LiAg3Rh2O6 (C2/m): calculated and measured properties

Bulk modulus
- calculated, MACE-MPA-0 (machine-learned potential): 91.84 GPa
- experiment: 106 GPa (293 K, synchrotron powder XRD in a diamond anvil cell)